Computed values

Crystal & Space group & Case & Theory & Remark & Result & observed \\
\hline
rhombohedral ScSbSe₂Te & R3m & 2D sheet, 1 layer thick & HSE06 hybrid DFT & - & calculated band gap 1.67 eV & - \\
orthorhombic WMoTe₄ & Pmn2₁ & 2D sheet, 1 layer thick & PBE+D3(BJ) & - & average nearest-neighbor distance ⟨dNN⟩ 2.741 angstrom; thickness t measured between outermost atomic centres 4.173 angstrom; unit cell dimension a 3.434 angstrom; b lattice parameter 6.281 angstrom & - \\
BiSbTe₃ & - & Te_Bi⁰ in a sheet, 35 atoms per supercell & r2SCAN+D3(BJ) & doubtful & work function Φ 4.36 eV & - \\
beta-pentalithium aluminate & - & - & rigid-ion Morse (force field) & - & cell volume per atom 9.3 Å³ per atom & volume = 9.36 Å³/atom (diffraction) \\
orthorhombic MnSnH₃ & Cmcm & 2D sheet, number of layers: 2 & DFT-LDA & doubtful & electronic DOS in a window of about ±0.2 eV centered on the Fermi energy 0.290 states/eV per atom & - \\
tetragonal Ag₂CuAl₉ & P4/mmm & Bᵢ⁰, 24 atoms per supercell & r2SCAN meta-GGA & doubtful & electronic DOS in a window of about ±0.4 eV centered on the Fermi energy 0.333 states/eV per atom & - \\
monoclinic Sc₃AlInN₅ & Cm & Vac_Sc⁰ (site 3 of 3), 30 atoms per supercell, pure elements as reference & DFT (PBE) & - & formation enthalpy 8.65 eV & - \\
monoclinic SnGeBiSb₃Te₈ & Pm & - & B3LYP & doubtful: it includes the strain energy of another functional's geometry & mixing enthalpy with respect to Pm Ge₂BiSb₃Te₈ and Pm Sn₂BiSb₃Te₈ 4.018 meV atom⁻¹ & - \\